Pd3Co2Fe (P4/mmm) by DFT-r2SCAN => net magnetic moment μ 1.26 Bohr magnetons per atom
Bi3SbS6 (R-3m) by HSE06 with spin-orbit coupling => computed energy band gap 0.42 eV
La2Sr2O5 (R-3m) by r²SCAN+rVV10 => V/N 16.8 Å³/atom
Y2AlSi (Amm2) by DFT-r2SCAN => largest atom-resolved magnetic moment 0.12 Bohr magnetons, μ_0M_s 0.00 T, absolute value of the spin polarization at E_F 0.00 %, energy of the lowest non-ferromagnetic order relative to the ferromagnetic state -12 meV per magnetic atom
Al7YN8 (Pmc2_1) by DFT-HSE06 => computed energy band gap 4.41 eV
aluminum nitride (AlN), (10-10) surface plane by DFT-r2SCAN => IE (semilocal DFT) 6.19 eV, electron affinity (semilocal DFT) 1.31 eV [experiment: AlN (P63mc): ionisation energy = 9.5 eV (air-exposed epitaxial film, unchanged after sputter and anneal, synchrotron ARUPS); AlN (wurtzite, P63mc): electron affinity = 1.9 eV (298 K)]
K3Pd8Hg (R-3m) by DFT-r2SCAN (remark: the magnetic order is undecided) => largest atom-resolved magnetic moment 0.19 Bohr magnetons, μ_0M_s 0.04 T, absolute value of the spin polarization at E_F 15 %, energy of the lowest non-ferromagnetic order relative to the ferromagnetic state 0.2 meV per magnetic atom
(10-10) Nb3AsS3 surface (P6_3/m) by r²SCAN+rVV10 => surface energy per unit area 1.12 J m⁻²
WTa11La6CsO40 (P-1) by DFT-r2SCAN => net magnetic moment μ 0.00 Bohr magnetons per atom
(0 0 1) AlCo4Fe6Mn surface (Pmma) by DFT-r2SCAN => adsorption energy E_ads of H at the r2SCAN level 0.01 eV, adsorption energy E_ads of N at the r2SCAN level -1.21 eV, difference in adsorption energies (H minus N) at the r²SCAN level 1.21 eV
ZnMgSr3As2Se2 (R3m) by DFT-HSE06 => computed direct band gap 1.81 eV, computed electronic band gap E_g with SOC included 1.71 eV
Sr8PtBi5 (I-4), (130) surface by r²SCAN+rVV10 => surface energy per unit area 0.62 J m⁻²
HfBaTe2 (P6_3/mmc) by r²SCAN+rVV10 (remark: the magnetic order is undecided) => net magnetic moment μ 0.04 Bohr magnetons per atom
In4Sc6AuAg4Li5O20 (C2/m) by DFT-r2SCAN => V/N 12.3 Å³/atom
yttrium(III) iodide (YI3) (R-3) by DFT-HSE06 => computed direct band gap 3.92 eV, computed electronic band gap E_g with SOC included 3.32 eV
Sn3Cd4PbLi8Te16 (Pm) by r²SCAN+rVV10 => V/N 32.7 Å³/atom
Ti11PdO24 (Pmmm) by r²SCAN+U => elastic shear modulus 115 GPa, E-modulus 296 GPa
BeGeAs2 (Pna2_1) by DFT-r2SCAN => net magnetic moment μ 0.00 Bohr magnetons per atom
(1 3 0) W2HfB3 surface (Cmcm) by DFT-r2SCAN => work function 4.37 eV
Sc6K2S9 (P-31m) by DFT-r2SCAN => V/N 22.5 Å³/atom
SnMg2Se4 (P2/m) by r²SCAN+rVV10 => E_form -1.01 eV atom⁻¹
CsAs2S3 (Pmmn) by r²SCAN+rVV10 => elastic shear modulus 3 GPa, E-modulus 9 GPa
(1 -1 0) Cs2Ge2SiO7 surface (P-1) by r²SCAN+rVV10 => valence band maximum below the vacuum level 4.12 eV
caesium chromate (Cs2CrO4) (P-3m1) by r²SCAN+U => V/N 22.2 Å³/atom [experiment: Cs2CrO4 (Pnma): volume = 20.71 Å³/atom (diffraction)]